First-principles data

Formula  Space group  System  Theory  Remark  Mean atomic volume [Å³/atom]  experiment
VInO2  R-3m  -  r2SCAN  doubtful: the cells may be in different spin or electronic states, so their differences needn't come from the stated change  13.0  -
Mg2SiO4  Fd-3m  +1% biaxial strain in the (110) plane  r2SCAN  -  9.5  unstrained Mg2SiO4 (Fd-3m): volume 9.36 Å³/atom (diffraction)
Ru$_{2}$VZn  No. 225  P = 10 GPa  PET-MAD-S 1.6 (machine-learned potential)  -  12.7  -
Ga$_{3}$InP$_{3}$Sb  No. 156  (11-20) in-plane biaxial strain of +0.8%  optPBE-vdW  -  25.0  -
AgCaGaZn  No. 216  -  r2SCAN  -  19.3  -
BiCuS$_{4}$Ti  No. 74  -  PBEsol  -  20.1  -
Al$_{7}$As$_{4}$P$_{3}$  No. 160  -  PBEsol  -  21.8  -
AlInLi$_{2}$S$_{2}$Se$_{2}$  No. 5  -  r2SCAN50  -  22.1  -
CuGa$_{2}$Zr  No. 129  -  MACE-MPA-0 (machine-learned potential)  -  16.8  -
MgO$_{2}$Zn  No. 129  P = 1.5 GPa  r2SCAN  -  9.4  -
InLa$_{3}$Tl  No. 44  -  PET-OMAD-S (machine-learned potential)  -  30.6  -
CrNi$_{5}$  No. 65  -  MACE-MPA-0 (machine-learned potential)  -  11.1  -